LDA run on InSbSe3 (R3m), atomically thin sheet, 2-layer slab finished: calculated minimum direct band gap = 0.834 eV [experimental value: bulk InSbSe3 (Pnma): band gap = 0.92 eV (optical measurement)]
PET-OMat-S (machine-learned potential) run on Sn2Pb6Se5Te2S (Pm) finished: E_f = -0.48 eV atom⁻¹